DFT results

LiMnIrSb (F-43m) | r2SCAN | bulk modulus: 134 GPa
Cr2CoB2 (No. 71), spin-unpolarized | r2SCAN | bulk modulus: 316 GPa
TlAuSe (No. 194) | r2SCAN+rVV10 | bulk modulus: 49 GPa
Ni3ZnAl2 (No. 164), spin-unpolarized | r2SCAN | bulk modulus: 174 GPa
URu3B2 (No. 191) | r2SCAN | bulk modulus: 252 GPa
K2PtZn (No. 164) | r2SCAN+rVV10 | bulk modulus: 26 GPa
titanium nitride fluoride (No. 129) | r2SCAN+rVV10 | bulk modulus: 77 GPa
Ba2LaTaO6 (No. 12) | r2SCAN | bulk modulus: 131 GPa
3C-carborundum | PBE | bulk modulus: 213 GPa [expt.: bulk modulus 210 GPa (cubic, polycrystal, 293 K)]
HfMoGe (No. 62), spin-unpolarized | r2SCAN | bulk modulus: 188 GPa
iridium(VI) oxide (No. 167) | r2SCAN | bulk modulus: 131 GPa
LaAgSb2 (No. 129) | r2SCAN | bulk modulus: 64 GPa [expt.: bulk modulus 74 GPa (powder, synchrotron XRD in a diamond anvil cell)]
SrAgSn (No. 187) | r2SCAN | bulk modulus: 44 GPa
IrO2 (Pa-3) | PBE | bulk modulus: 292 GPa
Mg3Ti2B10 (No. 65) | PBE | bulk modulus: 186 GPa
EuOs3Si3 (I4/mmm) | r2SCAN | bulk modulus: 177 GPa